Mn2AlB2 MAB phase [Cmmm], -1% uniaxial strain along [100] by PET-OMat-S (machine-learned potential) => volume 9.0 Å³/atom; vs measured: unstrained Mn2AlB2 (Cmmm): volume 9.35 Å³/atom (diffraction)
LiAg₃I₄ [#121], +3% biaxial strain in the (001) plane by r²SCAN => energy relative to the unstrained cell 2.562 meV/atom, mean in-plane stress, positive in tension 0.381 GPa
HfGeN₂O [#107] by GGA-PBEsol => shear modulus (Hill average) 33.55 GPa, Young's modulus (Hill average) 93.55 GPa, elastic constant C11 166.9 GPa, elastic constant C12 159.1 GPa, elastic constant C13 96.05 GPa, elastic constant C33 299.1 GPa
TlHF2 [R-3m], +1% uniaxial strain along [0001], other dimensions held by vdW-DF3-opt2 => theoretical smallest direct gap 4.238 eV
Ga₂STe₂ [#9] by HSE => theoretical band gap 2.34 eV
K₂CdCl₂Br₂ [#139] by GGA-PBEsol => elastic constant C33 35.99 GPa, elastic constant C44 4.84 GPa, Poisson's ratio (Hill average) 0.330, longitudinal speed of sound in a polycrystal 3.135 km/s, transverse speed of sound in a polycrystal 1.579 km/s, elastic Debye temperature 167.8 K
TiTaAgAl [#47] by HSE (remark: without LO-TO splitting) => highest zone-center phonon frequency 307 cm-1
MgBeGe₂P₄ [#82], on the lattice of MgBeSi2P4 by DD-PBE0 => theoretical band gap 1.73 eV
Au₄Se₄Br₃F [#1] by HSE => theoretical smallest direct gap 1.402 eV, hole mass (harmonic mean over directions) 1.484 m_e
Ag2HOCl [P4mm] by r²SCAN+D3(BJ) => volume 14.8 Å³/atom
ScInGaN₃ [#156], +1.5% uniaxial strain along [0001] by PBE0 => theoretical band gap 3.40 eV
ordered Cd₀.₈Mg₀.₂S₀.₈Se₀.₂ [#160], +0.8% biaxial strain in the (11-20) plane by PBEsol+D3 => theoretical band gap 0.95 eV
pyrite-type MgO₂, -0.5% biaxial strain in the (001) plane by optB88-vdW => volume 9.7 Å³/atom
cubic GeTe [Fm-3m] by revPBE0 => volume 26.7 Å³/atom; vs measured: volume 26.81 Å³/atom (diffraction)
PdAuNiSn₂ [#156] by r²SCAN => lattice constant a 4.390 Å, lattice constant c 5.494 Å, density 10.85 g/cm³, mean distance to the nearest neighbour 2.654 Å
NiCo₃ [#47] by EAM (force field) => lowest optical phonon at the zone centre (negative if imaginary) 127.5 cm⁻¹
BeMg3Te4 [Cm], -1.5% uniaxial strain along [010] by GGA-PBEsol => lowest optical phonon at the zone centre (negative if imaginary) 35.64 cm⁻¹, mean electronic relative permittivity 6.175, long-wavelength refractive index (mean over directions) 2.485
wurtzite BeS [#186], at 4.5 GPa by GGA-PBEsol (remark: without LO-TO splitting) => highest zone-center phonon frequency 640 cm-1
Y2O2ClBr [P4mm], on the lattice of La2O2ClBr by HSE => theoretical smallest direct gap 5.512 eV
ScTaO₄ [#36] by SevenNet-l3i5 (machine-learned potential) => volume 13.1 Å³/atom
BaPtSi₃ [#107] by HSE => volume 19.4 Å³/atom
B2 CoFe [#221], -2.4% biaxial strain in the (110) plane by HSE => lowest optical phonon at the zone centre (negative if imaginary) 273.4 cm⁻¹
LaFe₂In₂B [#123] by HSE => formation energy 0.26 eV/atom
SrTaN₂ [#166] by PET-OMat-S (machine-learned potential) => formation energy -1.09 eV/atom
Zr3Ga [Pm-3n] by SG4 => formation energy -0.35 eV/atom
Mo₂N [#59] by r²SCAN => lattice constant a 2.879 Å, lattice constant b 4.189 Å, lattice constant c 5.946 Å, density 9.535 g/cm³, mean distance to the nearest neighbour 2.115 Å; vs measured: Mo2N (cubic, Fm-3m): density 9.46 g/cm³ (298 K)
Hf₂Si₃C₅ [#119] by HSE => volume 12.4 Å³/atom
GaAl₅As₆ [#21] by HSE => theoretical band gap 2.12 eV
PbS [P21/m] by r²SCAN => lattice constant a 5.943 Å, lattice constant b 4.012 Å, lattice constant c 10.16 Å, density 6.559 g/cm³, mean distance to the nearest neighbour 2.725 Å, β of the conventional cell 90.16 °; vs measured: PbS (cubic, Fm-3m): density 7.5 g/cm³
TiSn₃SSe₇ [#156] by HSE06+D3(BJ) => mean electron effective mass 0.58 m_e
D03 Mg3Y [Fm-3m] by vdW-DF => volume 24.9 Å³/atom
WMoSiGe3 [Cm], -1% uniaxial strain along [100] by HSEsol => density of states within about 0.2 eV of the Fermi level 0.065 states/eV per atom, energy relative to the unstrained cell 2.061 meV/atom, uniaxial stress, positive in tension -4.664 GPa